First-principles data

According to DFT (PBEsol), GdCu2O4 (I41/a) has an elastic constant C13 of 126.1 GPa, an elastic constant C33 of 387.1 GPa, an elastic constant C44 of 56.92 GPa, a largest spin moment on one atom of 6.899 μB, a Poisson's ratio (Hill average) of 0.353 and a longitudinal speed of sound in a polycrystal of 5.665 km/s. At the PET-OMAD-S (machine-learned potential) level, InBi (P-6m2) (-1% uniaxial strain along [0001]) (remark: doubtful: it relaxed to a cell whose proportions differ from the given one's by over 8%) shows a volume of 28 Å³ per atom. In experiments on unstrained InBi (P4/nmm), the volume is 29.88 Å³/atom (diffraction). At the DFT (r2SCAN) level, GaAl4P4As (R3m) shows a calculated band gap of 1.7 eV. According to vdW-DF3-opt2, AlMo₃ (Fm3̄m, No. 225) has an elastic constant C44 of 101.3 GPa, a Poisson's ratio (Hill average) of 0.369, a longitudinal speed of sound in a polycrystal of 5.998 km/s, a transverse speed of sound in a polycrystal of 2.733 km/s and an elastic Debye temperature of 369.3 K. At the DFT (PBEsol) level, RhNiZnGa (F4̄3m, No. 216) (+1.2% biaxial strain parallel to (110)) shows a density of states within about 0.2 eV of the Fermi level of 0.505 states/eV per atom, a mean Fermi velocity of 4.557 10⁵ m/s, an energy relative to the unstrained cell of 2.829 meV/atom and a mean in-plane stress, positive in tension of 3.031 GPa. At the DFT (r2SCAN) level, LaYSbBi (R3m, No. 160) ([112̄0] axis strained uniaxially by -1%) shows a mean transverse strain of 0.297 %. According to DFT (r2SCAN), NbRuCoTi (F4̄3m, No. 216) (remark: not the ground state) has an elastic constant C12 of 161.5 GPa, an elastic constant C44 of 85.96 GPa, a largest spin moment on one atom of 1.583 μB, a Poisson's ratio (Hill average) of 0.332, a longitudinal speed of sound in a polycrystal of 6.064 km/s and a transverse speed of sound in a polycrystal of 3.044 km/s. At the rev-vdW-DF2 level, NbZrVS₆ (P3m1, No. 156) shows a density of 4.062 g/cm³, a mean distance to the nearest neighbour of 2.472 Å, a lattice constant a of 3.428 Å, a lattice constant c of 17.16 Å and a mean distance from the Nb site to its 6 nearest neighbours of 2.492 Å. At the PET-OMat-S (machine-learned potential) level, CoPtSi (P4/nmm) (-0.75% uniaxial strain along [001]) shows a volume of 13 Å³ per atom. According to BEEF-vdW, Pd8Sn2Bi (C2/m) (-1.6% uniaxial strain along [100]) has a density of states within about 0.4 eV of the Fermi level of 0.451 states/eV per atom. At the DFT (r2SCAN) level, Zr₄AsSe₅ (C2/m, No. 12) (-2.4% biaxial strain parallel to (001)) shows a volume of 23 Å³ per atom. According to DD-r²SCANH, CCl₃F₃Ge (C2/m, No. 12) ([100] axis strained uniaxially by +1%) has a calculated smallest direct gap of 9.328 eV.